Computed values

Mg2SnGeS6 in R3
functional: evGW@r2SCAN
calculated smallest direct gap: 2.731 eV

ZnAg$_{2}$SiS$_{2}$TeSe in #8
functional: DD-r2SCANH
calculated band gap: 1.41 eV

ordered Ga$_{0.2}$Al$_{0.8}$P in #44
functional: GFN1-xTB (tight binding)
elastic Debye temperature: 454.2 K

GaPdZrLi in #216
functional: HSE
calculated smallest direct gap: 1.636 eV

La$_{4}$GeP in #123
functional: GGA-PBEsol
volume: 29.3 Å³/atom

Na$_{2}$KP in #160
functional: r²SCAN
remark: doubtful
hole mass (harmonic mean over directions): 0.794 m_e

RbLaSe2 in R-3m
functional: LDA
volume: 31.8 Å³/atom
experimental value: volume = 33.60 Å³/atom (153 K, diffraction)

Ag$_{3}$Pt in #221, +1% axial strain in the [111] direction
functional: r²SCAN
density of states within about 0.2 eV of the Fermi level: 0.285 states/eV per atom
mean Fermi velocity: 9.864 10⁵ m/s
energy relative to the unstrained cell: 0.762 meV/atom
uniaxial stress, positive in tension: 1.474 GPa

Rb2VF4 in I4/mmm, -1% biaxial strain in the (001) plane
functional: r²SCAN
net magnetic moment: 0.00 μB/atom

Ga$_{2}$PtSr in #166
functional: HSE
volume: 22.6 Å³/atom

stannite SnMgCu$_{2}$Se$_{4}$
functional: HSE
calculated band gap: 0.96 eV

chalcopyrite ZnSiP$_{2}$, biaxial ε$_{∥}$ = +1%, (001) plane
functional: MACE-MPA-0+D3(BJ) (machine-learned potential)
volume: 19.1 Å³/atom

ordered In$_{0.25}$Al$_{0.75}$N in #38, -1.6% axial strain in the [100] direction
functional: r²SCAN
energy relative to the unstrained cell: 2.773 meV/atom
uniaxial stress, positive in tension: -4.645 GPa

InPO$_{4}$ in #141
functional: LDA
formation energy: -2.28 eV/atom

Sr$_{5}$BaSSe$_{3}$Te$_{2}$ in #8, -2.4% axial strain in the [100] direction
functional: SOGGA
volume: 31.4 Å³/atom

BiRu$_{2}$Mn in #225
functional: r²SCAN
lowest optical phonon at the zone centre (negative if imaginary): 163.3 cm⁻¹

MoTa$_{5}$ in #65
functional: r²SCAN
density of states within about 0.2 eV of the Fermi level: 1.065 states/eV per atom

TaAlBa$_{2}$O$_{6}$ in #225
functional: r²SCAN
formation energy: -3.30 eV/atom

Cu2GeSSe2 in Cmc21
functional: GW (G₀W₀@r2SCAN)
calculated smallest direct gap: 0.490 eV

RhAgS$_{2}$ in #166
functional: GGA-PBEsol
mean electron effective mass: 0.27 m_e

TiHf$_{2}$Se$_{3}$S$_{3}$ in #1
functional: rVV10
shear modulus (Hill average): 23.94 GPa
Young's modulus (Hill average): 59.28 GPa
highest zone-centre vibration of the computed cell: 303.9 cm⁻¹
energy of mixing from Hf2TiSe6 and Hf2TiS6 in the R-3 structure: 1.130 meV/atom
Poisson's ratio (Hill average): 0.238

TiNi2 in Cmcm
functional: LDA
density of states within about 0.4 eV of the Fermi level: 0.856 states/eV per atom

GaZrSc in #107
functional: r²SCAN
volume: 20.6 Å³/atom

SrPd2Sn2 in P-1
functional: PET-OMAD-S (machine-learned potential)
volume: 23.3 Å³/atom